Calculated properties

Calculations on MoSbBi (I4/mmm) (P = 1 GPa) with rVV10 yield a volume of 26 Å³ per atom.

Calculations on AlPS$_4$ (I$\bar{4}$) (ε$_{biax}$ = -3% in the (001) plane) with r²SCAN+D4 yield a volume of 21 Å³ per atom. Experiment gives unstrained AlPS4 (P222) a volume of 23.99 Å³/atom (diffraction).

Calculations on CdZnGeSe4 (I-4) with PET-MAD-S 1.6+D3(BJ) (machine-learned potential) yield a volume of 25 Å³ per atom.

With HSE06 hybrid DFT, we obtain for Hf$_2$NbV$_5$S$_{12}$ (P1) a density of 4.565 g/cm³, a mean distance to the nearest neighbour of 2.336 Å, a lattice constant a of 7.587 Å, a lattice constant b of 7.597 Å, a lattice constant c of 7.683 Å and a mean distance from Nb to its 9 nearest neighbours of 2.656 Å.

Calculations on CaAl$_2$S$_4$ (R$\bar{3}$m) (+1.5% [1$\bar{1}$00]/[0001] shear strain) with PBEsol+D3(BJ) yield an energy relative to the unstrained cell of 0.213 meV/atom and a shear stress of 0.214 GPa.

Calculations on ReMo$_2$Se$_2$Te$_4$ (P$\bar{6}$m2) with HSE06 hybrid DFT yield a calculated band gap of 0.0 eV.

With PET-OMat-S (machine-learned potential), we obtain for Zr$_2$SeS (Imma) a volume of 20 Å³ per atom.

Calculations on V$_2$ZnN (P6$_3$/mmc) (same cell size and shape as Ti$_2$ZnN) with HSE06 hybrid DFT yield a density of states within about 0.2 eV of the Fermi level of 0.475 states/eV per atom.

Calculations on SbNS$_2$F$_6$ (C2/m) with PET-OMat-S+D3(BJ) (machine-learned potential) yield a lowest optical phonon at the zone centre (negative if imaginary) of 32.68 cm⁻¹.

With HSE06 hybrid DFT, we obtain for CaGe2Ir2 (I4/mmm) a density of states within about 0.2 eV of the Fermi level of 0.474 states/eV per atom.

Calculations on NaAu (Fm-3m) with LC-ωPBE yield a calculated smallest direct gap of 5.345 eV.

Calculations on NH$_4$At (P$\bar{4}$3m) with DFT (PBEsol) yield a volume of 14 Å³ per atom.

With SCAN, we obtain for CaIrCuSi2 (I-4m2) a volume of 16 Å³ per atom.

Calculations on SnGe$_3$O$_8$ (Cmmm) with HSE06 hybrid DFT yield a calculated band gap of 3.2 eV.

Calculations on CaSnCl4 (C2/m) (on the lattice of CaSnBr4) with HSEsol yield a calculated band gap of 3.8 eV.

With r2SCAN meta-GGA, we obtain for BAl$_4$As$_4$Sb (Imm2) (remark: doubtful) a hole mass (harmonic mean over directions) of 0.366 m_e.